DFT results

formula & symmetry & theory & volume per atom [A^3/atom] & lab value \\
\hline
TaSc2BC & C2 & HSEsol & 15 & - \\
Nb4N5 & I4/m & PET-OMat-S (machine-learned potential) & 12 & volume 11.28 Å³/atom (diffraction) \\
TaNb2Ge2 (tantalum niobium germanide) & P4/mbm & PET-MAD-S 1.6 (machine-learned potential) & 17 & - \\
W3S5Te & Cm & HSE06+D3 & 19 & - \\
ordered ScTe0.5Se0.5 & R-3m & PET-OMAD-S (machine-learned potential) & 22 & - \\
wolframite-type InVO4 & P2/c & DFT-r2SCAN & 11 & InVO4 (Cmcm): volume 13.53 Å³/atom (diffraction) \\
rock-salt InP & Fm-3m & optB88-vdW & 22 & InP (F-43m): volume 25.27 Å³/atom (diffraction) \\
Y4N2Br5Cl & Cm & DFT-PBEsol & 25 & - \\
In5P2As3 & I-4m2 & DFT-PBEsol & 27 & - \\
anti-Ruddlesden–Popper Ca4As2O & I4/mmm & DFT-PBEsol & 22 & - \\
Hf2TiRh3 & P4/mmm & DFT-PBEsol & 16 & - \\
intermetallic Co4NiPt4Cu & Cm & PET-OMat-S (machine-learned potential) & 13 & - \\
ZrSnS4 & Cm & HSE06+D3 & 24 & - \\
ZrTi2V2N5 & I4/mmm & PET-OMat-S (machine-learned potential) & 10 & - \\
ordered In0.2Ga0.8As & I-4m2 & DFT-PBEsol & 24 & - \\
CaPbTe2 & P4/mmm & DFT-r2SCAN & 34 & - \\